Simulation summary

Compound, Symmetry, Case, Functional, Remark, Calculated energy gap [eV], measured
ferroelectric LiNbO3, R3c, "+3% biaxial strain in the (11-20) plane, other dimensions held", DFT (PBEsol), -, 3.33, "unstrained LiNbO3 (trigonal, R3c): band gap = 4.0 eV"
Ga2NAs, P3m1, -, vdW-DF, -, 0.00, -
Rb2AgInBr6, "Fm-3m, cubic", -, HSE03, -, 0.95, -
TaC (tantalum(IV) carbide), "P6_3/mmc, hexagonal", -, BLYP, -, 0.00, -
Y2Ti2O5S2 (yttrium titanium oxysulfide), "I4/mmm, tetragonal", at 8 GPa, HSEsol, -, 1.75, Y2Ti2O5S2 (I4/mmm) at ambient pressure: band gap = 1.9 eV
PbSrSn2O6, P-6m2, at 1.5 GPa, HSE06@PBE, -, 4.09, -
MnFe, "P4/mmm, tetragonal", "-4.5% biaxial strain in the (100) plane, other dimensions held", DFT (PBEsol), doubtful, 0.00, -
BaSrTi2O6 (BST 50/50), "P4/mmm, tetragonal", -, DFT-LDA, -, 1.75, "Ba0.5Sr0.5TiO3 (alloy, Pm-3m): optical gap = 3.96 eV (film)"
K4InTaCl12, "R-3m, rhombohedral", -, r2SCAN meta-GGA, -, 2.01, -
ScB3N4, "Pmm2, orthorhombic", -, PBE+D3(BJ), -, 0.00, -
IrCuAl2, "P6_3mc, hexagonal", -, DFT (PBEsol), -, 0.00, -
In4Se3S, "P3m1, trigonal", +2% biaxial strain in the (0001) plane, PBE0@PBE, -, 1.17, -
YCu2Ge2, "I4/mmm, tetragonal", -, SCAN, -, 0.00, -
MgCd2ZnSe4, "I-4, tetragonal", -1.2% biaxial strain in the (001) plane, DFT (PBE), -, 1.12, -
anatase (titanium(IV) oxide), -, -, DFT (PBEsol), -, 2.09, band gap = 3.2 eV (anatase)
MgScGaSnN4, "Pm, monoclinic", -, GW (G0W0 from PBE), -, 2.23, -
MgCuGaAl3O8, "R3m, rhombohedral", -, DFT (PBEsol), -, 0.00, -
BAl7N8, "Pm, monoclinic", -, HSE06@PBE, -, 5.66, -
CaZn2P2, "P-3m1, trigonal", -3% uniaxial strain along [0001], WC, -, 0.54, -
rutile germanium(IV) oxide, -, +2% biaxial strain in the (001) plane, DFT-LDA, -, 1.33, "unstrained GeO2 (rutile, P42/mnm): band gap = 4.68 eV"
ZrSnS4, -, "freestanding sheet, +2% uniaxial strain in its plane, at right angles to a shortest lattice vector", HSE06 hybrid DFT, -, 1.08, -
Mg2SnGeO6, "R3, rhombohedral", -, DFT (PBEsol), -, 3.47, -
VZnAs, "C2, monoclinic", -, r2SCAN meta-GGA, -, 0.00, -
SrSn3O4, -, freestanding sheet, PBE+D3, -, 2.18, -
HfGeO4, P-421m, -, PBE0, -, 4.80, -
ScGe2SbTe5, P3m1, "+1.5% biaxial strain in the (0001) plane, other dimensions held", HSE03, -, 0.59, -
CsCl (caesium chloride), "Pm-3m, cubic", "-4.5% biaxial strain in the (110) plane, other dimensions held", HSE06@PBE, -, 6.24, "unstrained CsCl (CsCl type, Pm-3m): band gap = 8.3 eV (mostly low-temperature values)"
BAlPBi, "R3m, rhombohedral", at 4 GPa, DFT (PBEsol), -, 0.00, -
wurtzite MgTe, P63mc, +0.5% biaxial strain in the (0001) plane, DFT (PBE), -, 2.31, "unstrained MgTe (β, wurtzite, P63mc): band gap = 3.49 eV (direct)"
GaBO2S, "Ima2, orthorhombic", -, DFT (PBEsol), -, 1.57, -
4H-carborundum, -, started as P63mc (form 1), GFN1-xTB (tight binding), -, 2.42, band gap = 3.3 eV (4H)
AlBNP, "P-6m2, hexagonal", -, optB88-vdW, -, 0.93, -